Computed values

At the r²SCAN level, ZrMo2Mn9 (Cm, no. 8) shows a cell volume per atom of 14.2 Å³/atom.

At the r²SCAN level, V12IrGa3 (Pmmm, no. 47) shows a cell volume per atom of 13.5 Å³/atom.

According to r2SCAN+rVV10, Fr2MnSe2 (Ibam) has a cell volume per atom of 37.1 Å³/atom.

According to r²SCAN, Li4SnO4 (Cmcm) has a cell volume per atom of 10.4 Å³/atom.

At the r²SCAN level, ordered Mg1.5Zn0.5Ag3 (P21/m, no. 11) shows a cell volume per atom of 17.3 Å³/atom.

At the r²SCAN level, Zr2Pd9Zn (P4/mmm) shows a cell volume per atom of 15.6 Å³/atom.

According to r2SCAN+rVV10, Sr2GaBi5 (I4mm) has a cell volume per atom of 31.0 Å³/atom.

According to r2SCAN+rVV10, C16H12F3NO4S (P-1, no. 2) has a cell volume per atom of 10.0 Å³/atom.

At the r²SCAN level, Sc2Ni5B4 (C2, no. 5) shows a cell volume per atom of 10.4 Å³/atom.

According to r2SCAN+U, TlCe(CO3)2 (C2/c, no. 15) has a cell volume per atom of 14.7 Å³/atom.

According to r²SCAN, FeIr6Ga5 (Immm, no. 71) has a cell volume per atom of 13.8 Å³/atom.

According to r²SCAN, Ta2NiB2 (Immm, no. 71) has a cell volume per atom of 11.0 Å³/atom.

According to r²SCAN, RbV2IO8 (C2/m, no. 12) has a cell volume per atom of 17.4 Å³/atom.

At the r2SCAN+U level, Rb2FeF5 (P4/mmm, no. 123) shows a cell volume per atom of 19.1 Å³/atom. Experiment gives Rb2FeF5 (Pnma) a volume of 16.48 Å³/atom (diffraction).

At the r²SCAN level, NaCuPaSe4 (P21/m) shows a cell volume per atom of 24.1 Å³/atom.

At the r²SCAN level, Sr2Zn3In4Al (P-4m2, no. 115) shows a cell volume per atom of 24.0 Å³/atom.

According to r²SCAN, HfNi3 (R-3m, no. 166) has a cell volume per atom of 12.6 Å³/atom.

At the r2SCAN+rVV10 level, sulvanite-type Cu3VTe4 (P-43m, no. 215) shows a cell volume per atom of 25.0 Å³/atom.

At the r²SCAN level, Ti3Sb (Pm-3m, no. 221) shows a cell volume per atom of 17.9 Å³/atom. When Ti3Sb (Pm-3n) is measured, the volume is 17.76 Å³/atom (diffraction).

At the r²SCAN level, IrGa2 (Cmcm, no. 63) shows a cell volume per atom of 15.3 Å³/atom. Experimentally, IrGa2 (Cmcm) has a volume of 15.32 Å³/atom (diffraction).

At the r²SCAN level, V14WRu (Cmmm, no. 65) shows a cell volume per atom of 13.4 Å³/atom.

At the r²SCAN level, La3Pd (Pnma, no. 62) shows a cell volume per atom of 32.2 Å³/atom.

According to r²SCAN, K4Na2Si6O15 (C2/c, no. 15) has a cell volume per atom of 15.0 Å³/atom. As measured, it has a volume of 14.72 Å³/atom (150 K, diffraction).

According to r2SCAN+rVV10, galena (PbS) (Fm-3m, no. 225) has a cell volume per atom of 26.2 Å³/atom. Experiment gives PbS (Fm-3m) a volume of 25.98 Å³/atom (200 K, diffraction).